| Formula | Space group | System | experiment | Method | Remark | Result |
|---|---|---|---|---|---|---|
| Al4Hf5 | #193 | - | - | optB88-vdW | - | DOS within ~0.4 eV of EF 0.822 states/eV per atom |
| Ag2Rh5Mn | #139 | - | - | HSE06 hybrid DFT | not the ground state; doubtful: it includes the strain energy of another functional's geometry | ΔEf 0.04 eV per atom |
| α-oxygen | - | - | - | HSE06+D3 | - | largest on-site spin moment 0.831 μB |
| CrMgO3 | #63 | - | - | HSE06 hybrid DFT | - | largest on-site spin moment 2.005 μB |
| Cu5Pt | #12 | - | - | SevenNet-0 (machine-learned potential) | - | bulk modulus 153 GPa |
| CVMo | P3m1 | - | - | DFT (PBEsol) | - | ΔEf -0.32 eV per atom |
| MnV3Zn2O8 | #166 | -0.75% biaxial strain in the (0001) plane | - | DFT (PBEsol) | - | DOS within ~0.4 eV of EF 0.592 states/eV per atom; spin polarization near EF 59.60 %; largest on-site spin moment 3.723 μB; E_strain 0.990 meV atom⁻¹; average in-plane stress (σxx + σyy)/2 (tensile > 0) -1.931 GPa |
| VMn3Ag3S8 | #166 | +1.5% biaxial strain in the (0001) plane | - | HISS | - | computed electronic band gap 0.00 eV |
| Pd2SiS6 | C2/m | - | - | DFT-LDA | - | computed electronic band gap 0.35 eV |
| C49 zirconium disilicide | - | +1% biaxial strain in the (010) plane | ZrSi2 (Cmcm): a = 3.698, b = 14.761, c = 3.665 Å (X-ray powder diffraction, on the paper's own axes); unstrained ZrSi2 (Cmcm): density 4.7 g/cm³ | r2SCAN meta-GGA | - | lattice parameter a 3.725 Å; unit-cell parameter b 14.76 Å; c-axis length 3.701 Å; D_calc 4.812 g/cm3; mean nearest-neighbour (NN) spacing 2.590 Å; d_min(Si–first shell) 2.404 Å |
| carbon dioxide phase III | - | at 2 GPa | - | r2SCAN meta-GGA | - | directionally averaged hole effective mass (harmonic mean) 2.546 mₑ |
| Bi2AuCuTe6 | #8 | +2.4% uniaxial strain along [001] | - | DFT (PBEsol) | - | atomic volume 32.6 Å^3/atom |
| BaCrPO6 | P312 | - | - | DFT (PBEsol) | - | elastic tensor component C44 39.91 GPa; largest on-site spin moment 1.052 μB; Poisson's ratio (Voigt–Reuss–Hill average) 0.323; longitudinal wave velocity of the polycrystalline aggregate 6.370 km s⁻¹; polycrystalline shear wave velocity 3.256 km s⁻¹; elastic-constant Debye temperature TD 466.8 K |
| UKCsBr6 | #216 | - | - | PBEsol+SOC | - | magnetic moment 0.18 μ_B/atom |
| Mo2Nb4Si3Ge | #74 | - | - | HSE06 hybrid DFT | - | DOS within ~0.4 eV of EF 0.477 states/eV per atom |
| β-TeO2 | Pbca | -0.8% uniaxial strain along [001] | unstrained TeO2 (Pbca): volume 15.36 Å³/atom (diffraction) | PET-OMat-S+D3(BJ) (machine-learned potential) | - | atomic volume 15.1 Å^3/atom |
| SrLi2O2 | I41/amd | - | - | G0W0+BSE | - | exciton binding energy (lowest direct state) 0.675 eV; excitation energy of the lowest-lying bright excitonic state 4.527 eV; 589 nm refractive index with excitonic contributions included 1.874 |
| RuNiCo8Ir2 | #5 | - | - | DFT (PBEsol) | - | D_calc 12.44 g/cm3; mean nearest-neighbour (NN) spacing 2.483 Å; lattice parameter a 8.323 Å; unit-cell parameter b 7.560 Å; c-axis length 4.378 Å; conventional unit cell angle β 100.0 deg |
| ZnGeTe | P3m1 | - | - | MS-PBEl | doubtful: it includes the strain energy of another functional's geometry | ΔEf 0.08 eV per atom |
| AlCo4Hf3 | #166 | on the lattice of Hf3Ru4Al | - | PET-OMat-S (machine-learned potential) | - | bulk modulus 115 GPa |
| Ge4SPoTe2 | #42 | +2.4% biaxial strain in the (001) plane, other dimensions held | - | HSE06 hybrid DFT | - | computed minimum vertical band gap 0.671 eV; E_strain 8.366 meV atom⁻¹; average in-plane stress (σxx + σyy)/2 (tensile > 0) 1.959 GPa |
| GaCuMg4 | #97 | +2.4% biaxial strain in the (110) plane, other dimensions held | - | r2SCAN-L | - | computed electronic band gap 0.00 eV |
| Al5Ga2P6As | R3m | - | - | r2SCAN meta-GGA | - | directionally averaged hole effective mass (harmonic mean) 0.399 mₑ |
| AgScCa2Te4 | #10 | - | - | r2SCAN meta-GGA | - | Voigt–Reuss–Hill shear modulus 23.52 GPa; Young's modulus E in the Hill approximation 60.60 GPa; Poisson's ratio (Voigt–Reuss–Hill average) 0.288; longitudinal wave velocity of the polycrystalline aggregate 3.891 km s⁻¹; polycrystalline shear wave velocity 2.123 km s⁻¹ |